formula & space group & system & method & result & lab value \\
\hline
Rb2AgVSe4 & I-42m & - & HSE & calculated Eg 1.75 eV & - \\
B4O4F4 & I4/mmm, No. 139 & - & r2SCAN0 & calculated minimum direct band gap 9.51 eV; density 1.88 g/cc; energy above the lowest-energy combination of other phases 23 meV/atom & - \\
Ca2AsF & Pmmn, No. 59 & - & r²SCAN & heat of formation -2.42 eV/atom & - \\
RbCaSb & P4/nmm, No. 129 & - & HSE & heat of formation -0.91 eV/atom & - \\
Ti3Sn2 & R-3m, No. 166 & - & r²SCAN & max. atomic moment 1.04 μB; saturation magnetic polarisation Js 0.42 T; magnitude of the spin polarisation of the Fermi-level density of states 2 %; energy by which FM order is favored over the best competing order 0.0 meV per magnetic atom & - \\
cubic iron trifluoride & Pm-3m, No. 221 & - & r2SCAN+U & max. atomic moment 4.08 μB; saturation magnetic polarisation Js 0.00 T; energy by which FM order is favored over the best competing order -175 meV per magnetic atom & FeF3 (Fd-3m): ordered moment 3.32 μB (for Fe, by neutron scattering); FeF3 (R-3c): saturation magnetisation 0.004 T (300 K) \\
Mn7Cu2Bi8 & P-3m1, No. 164 & transition: Curie & PBE linear response, Monte Carlo & TC from linear-response Jij 574 K & - \\
BaSn & Cmcm, No. 63 & - & r2SCAN+rVV10 & heat of formation -0.87 eV/atom & - \\
Cu3AlS4 & P-43m & - & r2SCAN+rVV10 & heat of formation -0.63 eV/atom & - \\
Zr2Pt2AlSb & Pmn21, No. 31 & - & HSE & calculated Eg 1.28 eV & - \\
hexagonal ytterbium(III) oxide & - & - & GGA-PBEsol & energy to promote an f electron to empty band states (Hubbard-I limit) 7.2 eV & - \\
lanthanum niobate & I41/amd, No. 141 & - & r2SCAN+rVV10 & calculated Eg 4.68 eV & LaNbO4 (C2/c): optical gap 4.35 eV (from a fit that allows for excitons, at an unstated temperature, by diffuse reflectance, on a powder) \\